Computed values

DFT (PBE) run on KCuMn2S3 (Fmmm, No. 69) finished: density = 3.32 g/cm³, energy above competing phases = -10 meV/atom, cohesive energy = 3.81 eV/atom
r2SCAN+U+rVV10 run on BeCrCl4 (I4/mcm, No. 140) finished: energy of formation = -1.4 eV/atom
hybrid DFT (HSE06) run on RbGdO2 (R-3m, No. 166) finished: net moment = 0.0 μB/atom
DFT (r2SCAN) run on TbRhBi (P-62m) finished: volume = 22 Å³/atom
DFT (PBE) run on BiPO4 (bismuth(III) phosphate) (I4_1/a, No. 88) finished: energy of formation = -1.9 eV/atom; vs measured: BiPO4 (monoclinic, P21/c): formation enthalpy = -1173 kJ/mol
DFT (r2SCAN) run on PrFe2Si2 (I4/mmm, No. 139) (remark: 4f moments left out) finished: net moment = 1.0 μB/atom
hybrid DFT (HSE06) run on RbSr(CO3)F (P-6m2, No. 187) finished: energy of formation = -2.5 eV/atom
DFT (r2SCAN) run on CsCuO (I4/mmm) finished: density = 4.80 g/cm³, energy above competing phases = -55 meV/atom, cohesive energy = 3.54 eV/atom
DFT (r2SCAN) run on Fe3OsN4 (I-42m, No. 121) finished: energy of formation = 0.1 eV/atom
r2SCAN+rVV10 run on Co3Ti2O8 (Imm2, No. 44) finished: density = 4.94 g/cm³, energy above competing phases = 137 meV/atom, cohesive energy = 5.84 eV/atom
r2SCAN+rVV10 run on Rb4Pt3Sb2 (P-3m1) finished: density = 6.99 g/cm³, cohesive energy = 3.45 eV/atom, states at Fermi level = 0.24 per eV per atom
DFT (r2SCAN) run on RbLiSi2 (Fd-3m) finished: density = 2.15 g/cm³, cohesive energy = 3.04 eV/atom
DFT (r2SCAN) run on Li2CrMoS4 (P2/m, No. 10) finished: largest atomic moment = 2.69 μB, magnetisation = 0.00 T
r2SCAN+U run on Sr2NbVO6 (I4/m, No. 87) finished: theoretical least direct gap = 0.63 eV
r2SCAN+U run on KVF6 (potassium hexafluorovanadate(V)) (R-3, No. 148) finished: volume = 14 Å³/atom
r2SCAN+U run on BaFeTeO6 (P312, No. 149) finished: density = 5.14 g/cm³
hybrid DFT (HSE06) run on Sm2O3 (samaria) (R-3c, No. 167) finished: energy of formation = -3.5 eV/atom; vs measured: Sm2O3 (α): formation enthalpy = -1832.2 kJ/mol (298 K)
PBE0 run on Cs2TiF6 (caesium hexafluorotitanate) (Fm-3m, No. 225) finished: theoretical least direct gap = 8.22 eV, density = 3.67 g/cm³, energy above competing phases = -45 meV/atom; vs measured: Cs2TiF6 (P-3m1): density = 4.1 g/cm³
DFT (r2SCAN) run on CsMgBi (P4/nmm, No. 129) finished: volume = 39 Å³/atom
rev-vdW-DF2 run on PtSnBr6 (R3, No. 146) finished: energy above competing phases = 30 meV/atom
hybrid DFT (HSE06) run on Ba3Tm2O6 (Cmcm, No. 63) (remark: 4f levels left out) finished: theoretical band gap = 3.9 eV
r2SCAN+rVV10 run on CsCuZrSe3 (Cmcm, No. 63) finished: energy to give off solid Se = 1.48 eV per Se atom, mass that the first step gives off as Se = 10.0 %
DFT (r2SCAN) run on tolbachite (cupric chloride) finished: largest atomic moment = 0.57 μB, magnetisation = 0.00 T, lead of parallel spins over the best other order = -11 meV per magnetic atom; vs measured: ordered moment = 0.5 μB (for Cu, at 2 K, by neutron diffraction, on a powder)
DD-r2SCANH run on SiB6O11 (C2) finished: theoretical band gap = 12.2 eV